Calculated properties

C6H4S4 in P-1, at 2 GPa
functional: DFT-LDA
calculated bandgap energy: 1.32 eV

YCsO2 (yttrium cesium oxide) in P63/mmc
functional: GGA-PBEsol
E_f: -2.54 eV per atom

SrSn2Se3 (strontium tin selenide) in Immm, +1.2% strain applied along the [010] axis
functional: HSE
calculated min. direct gap: 1.215 eV
E_strained − E_unstrained: 1.219 meV/atom
uniaxial normal stress (compression negative): 1.328 GPa

AuPd2CoSn2 intermetallic in P3m1
functional: GGA-PBEsol
compression modulus: 158 GPa

Rb2BaCd2Se4 (rubidium barium cadmium selenide) in C2/m
functional: GGA-PBEsol
compression modulus: 19 GPa

Hf2Rh6C (hafnium rhodium carbide) in Fm-3m
functional: PET-OMat-S (machine-learned potential)
compression modulus: 226 GPa

Mo7Co intermetallic in Im-3m
functional: r²SCAN
volumetric mass density: 9.999 g cm⁻³
average nearest-neighbor distance: 2.701 Å
lattice parameter a: 6.237 Å
average distance from the Mo site to its 8 nearest neighbors: 2.701 Å

SrTa2O6 (strontium metatantalate) in P4/mmm, (001) in-plane biaxial strain of -1%
functional: r²SCAN
remark: doubtful
directionally averaged hole effective mass (harmonic mean): 1.422 m₀

SiPtGe in Pnma
functional: GGA-PBEsol
DOS within ~0.4 eV of EF: 0.382 states/eV per atom

Sc3N in R-3c
functional: r²SCAN
DOS within ~0.2 eV of EF: 1.167 states/eV per atom

CuGeSbSe in R3m
functional: MACE-MPA-0 (machine-learned potential)
compression modulus: 49 GPa

Y4Hf3Si3O18 in Cm
functional: r²SCAN
volumetric mass density: 6.227 g cm⁻³
average nearest-neighbor distance: 1.873 Å
lattice parameter a: 16.15 Å
b: 5.329 Å
c-axis length: 9.255 Å
angle β between the conventional lattice vectors a and c: 122.3 °

Ta5Au3 intermetallic in P4/mmm
functional: EAM (force field)
remark: doubtful: it relaxed to a cell whose proportions differ from the given one's by over 8%
single-crystal elastic constant C11: 281.4 GPa
single-crystal elastic constant C12: 32.19 GPa
single-crystal elastic constant C13: 119.2 GPa
single-crystal elastic constant C33: 189.7 GPa
single-crystal elastic constant C44: 30.95 GPa

FePt6Cd intermetallic in P4/mmm
functional: GGA-PBEsol
volume per atom: 15.0 Å^3/atom

CdPb7Te8 (cadmium lead telluride) in R3m
functional: BEEF-vdW
remark: doubtful: it includes the strain energy of another functional's geometry
E_f: -0.28 eV per atom

Se2S in P1, -2.4% biaxial strain in the (001) plane
functional: N12-SX
calculated min. direct gap: 2.448 eV
directionally averaged hole effective mass (harmonic mean): 1.409 m₀

W2Mo2SSe7 in P3m1, +0.5% biaxial strain in the (0001) plane
functional: GFN1-xTB (tight binding)
remark: doubtful: it relaxed to a cell whose proportions differ from the given one's by over 8%
calculated bandgap energy: 0.44 eV

CI3F in Pnma, at 4.5 GPa
functional: rVV10
calculated bandgap energy: 1.37 eV

La4Ni6Au2SiGe7 in I-42m, (001) in-plane biaxial strain of +2%
functional: r2SCAN+rVV10
volume per atom: 17.9 Å^3/atom

chalcopyrite silver aluminium telluride, (100) in-plane biaxial strain of +3%
functional: r²SCAN
volume per atom: 31.3 Å^3/atom
measured: unstrained AgAlTe2 (I-42d): volume 29.31 Å³/atom (diffraction)

Ta6Zr6PdPt3 intermetallic in R3
functional: MACE-MPA-0 (machine-learned potential)
remark: without LO-TO splitting
highest optical phonon frequency at Γ: 160 cm-1

Ti2MoWPt2Al10 in Fmm2, at 5 GPa
functional: PET-OMAD-S (machine-learned potential)
volume per atom: 14.5 Å^3/atom

Sc2C3N6 in R-3c
functional: GGA-PBEsol
volume per atom: 13.4 Å^3/atom

MgHfPd2 intermetallic in Fm-3m
functional: HSE
calculated bandgap energy: 0.00 eV